DFT results

HfCu2Ga2 (I4/mmm) by r²SCAN → computed band gap 0.00 eV
Cl6LiNaRe (P-31c) by HSE06 → computed band gap 3.04 eV
ZrSe (P63/mmc) by HSE06 → computed band gap 0.00 eV
CaEu2O8V2 (R-3m) by HSE06 → computed band gap 1.61 eV
Cs6K3AlSb4 (P63/mmc) by HSE06 → computed band gap 1.42 eV
CuGaZrS3 (Cmcm) by HSE06 → computed band gap 1.24 eV
Bi5FeO15Ti3 (Cm) by HSE06 → computed band gap 3.61 eV; vs expt.: Bi5FeO15Ti3 (Aurivillius, Cmc21): band gap = 2.1 eV (nanostructured, hydrothermal)
As7Ce2Cu9Mn3 (P-6) by r²SCAN → computed band gap 0.00 eV
AsCuO4 (C2/c) by HSE06 → computed band gap 2.69 eV
CaO13P3V3 (P21) by HSE06 → computed band gap 2.37 eV
Ba6CoCu7O24Sr2 (Pmm2) by HSE06 → computed band gap 0.00 eV
O6Pb2Te (P-31c) by HSE06 → computed band gap 2.20 eV
O7TeY3 (Cmcm) by HSE06 → computed band gap 0.00 eV
Co3Ga2Ge2 (Immm) by r²SCAN → computed band gap 0.00 eV
Sr3SiO (Pnma) by GW (G₀W₀@r2SCAN) → computed band gap 0.94 eV; vs expt.: band gap = 0.84 eV (powder, diffuse reflectance)
BaCu2Sn2 (I4/mmm) by r²SCAN → computed band gap 0.00 eV